{"formula": "orthorhombic TeSe2", "sg": "Cmmm, No. 65", "xc": "MS-PBEl", "DOS near EF (about ±0.2 eV) [states/eV per atom]": 0.583, "average band velocity magnitude at EF [10⁵ m/s]": 3.915}
{"formula": "tetragonal HfGaAl2", "sg": "I4/mmm, No. 139", "xc": "DFT-HSE06", "calculated energy band gap [eV]": 0.00}
{"formula": "triclinic Cu2Hg2In2Te3S3", "sg": "P1, No. 1", "xc": "DFT-PBEsol", "cell volume per atom [A^3/atom]": 26.5}
{"formula": "trigonal GeSi5C5Sn", "sg": "P3m1, No. 156", "case": "at 10 GPa", "xc": "DFT-PBEsol", "cell volume per atom [A^3/atom]": 11.9}
{"formula": "tetragonal VCrRu2", "sg": "P4/mmm, No. 123", "xc": "PET-OMat-S (machine-learned potential)", "cell volume per atom [A^3/atom]": 13.5}
{"formula": "tetragonal ordered Cd0.75Zn0.25Se", "sg": "I-42m, No. 121", "xc": "MS-PBEl", "cell volume per atom [A^3/atom]": 27.7}
{"formula": "cubic silver arsenate (Ag3AsO4)", "sg": "P-43n, No. 218", "case": "+2% biaxial strain in the (001) plane", "xc": "DFT-HSE06", "calculated energy band gap [eV]": 1.23, "experiment": "unstrained Ag3AsO4 (P-43n): band gap 1.55 eV (powder, diffuse reflectance)"}
{"formula": "trigonal K2NaTa3O9", "sg": "P-3m1, No. 164", "xc": "DFT-PBEsol", "remark": "without LO-TO splitting", "highest Γ-point phonon frequency [1/cm]": 913}
{"formula": "cubic ZrV4W", "sg": "F-43m, No. 216", "xc": "DFT-HSE06", "DOS near EF (about ±0.2 eV) [states/eV per atom]": 1.072}
{"formula": "Ta4Nb3", "sg": "I4/mmm", "xc": "DFT-PBEsol", "remark": "without LO-TO splitting", "highest Γ-point phonon frequency [1/cm]": 200}
{"formula": "PSF3", "sg": "Pmn21", "case": "at 0.5 GPa", "xc": "r²SCAN+D4", "calculated energy band gap [eV]": 5.17}
{"formula": "Nb6C2ON3", "sg": "Cm", "case": "+2.4% biaxial strain in the (001) plane, other dimensions held", "xc": "DFT-HSE06", "DOS near EF (about ±0.4 eV) [states/eV per atom]": 0.120, "elastic strain energy [meV atom⁻¹]": 27.70, "direction-averaged in-plane stress σip (positive for tension) [GPa]": 15.27}
{"formula": "Ca4N2HCl", "sg": "R-3m", "xc": "PET-MAD-S 1.6+D3(BJ) (machine-learned potential)", "cell volume per atom [A^3/atom]": 17.1}
{"formula": "monoclinic In5GaAs2Sb4", "sg": "Cm, No. 8", "xc": "DFT-PBEsol", "calculated energy band gap [eV]": 0.00}
{"formula": "trigonal HgBe7S5Se3", "sg": "P3m1, No. 156", "xc": "r²SCAN+SOC", "directionally averaged hole effective mass (harmonic mean) [m₀]": 0.816}
{"formula": "trigonal FrK2F3", "sg": "P-3m1, No. 164", "case": "-1.2% uniaxial strain along [0001]", "xc": "SG4", "remark": "without LO-TO splitting", "highest Γ-point phonon frequency [1/cm]": 262}
{"formula": "rhombohedral tellurium disulfide (TeS2)", "sg": "R-3m, No. 166", "case": "+1.2% uniaxial strain along [11-20]", "xc": "HSE06+D3", "calculated energy band gap [eV]": 0.70}
{"formula": "Sr2Ag2PAs", "sg": "P-6m2", "xc": "PET-OMat-S (machine-learned potential)", "arithmetic mean of the Voigt and Reuss shear moduli [GPa]": 31.95, "E_Hill [GPa]": 79.75, "C11 [GPa]": 119.5, "C12 [GPa]": 46.27, "C13 [GPa]": 23.60, "C33 [GPa]": 71.88}
{"formula": "orthorhombic VGa", "sg": "Cmcm, No. 63", "case": "+1.5% biaxial strain in the (001) plane", "xc": "DFT (LDA)", "cell volume per atom [A^3/atom]": 13.6}
{"formula": "Hf2MoC3", "sg": "P-3m1", "xc": "LAK", "DOS near EF (about ±0.2 eV) [states/eV per atom]": 0.201}
{"formula": "cubic IrPdCuGa", "sg": "F-43m, No. 216", "case": "at 2.5 GPa", "xc": "optPBE-vdW", "DOS near EF (about ±0.2 eV) [states/eV per atom]": 0.364, "average band velocity magnitude at EF [10⁵ m/s]": 5.557}
{"formula": "monoclinic Ca2BiSbO6", "sg": "C2/m, No. 12", "case": "on the lattice of Ca2InSbO6", "xc": "DFT-r2SCAN", "remark": "without LO-TO splitting", "highest Γ-point phonon frequency [1/cm]": 780}
{"formula": "rhombohedral PbIn4P4Se", "sg": "R3m, No. 160", "case": "on the lattice of CdIn4P4Se", "xc": "DFT-PBEsol", "remark": "without LO-TO splitting", "highest Γ-point phonon frequency [1/cm]": 334}
{"formula": "trigonal ordered Ge0.75Si0.25", "sg": "P3m1, No. 156", "case": "+1% biaxial strain in the (0001) plane", "xc": "evGW0@r²SCAN", "calculated min. direct gap [eV]": 0.672}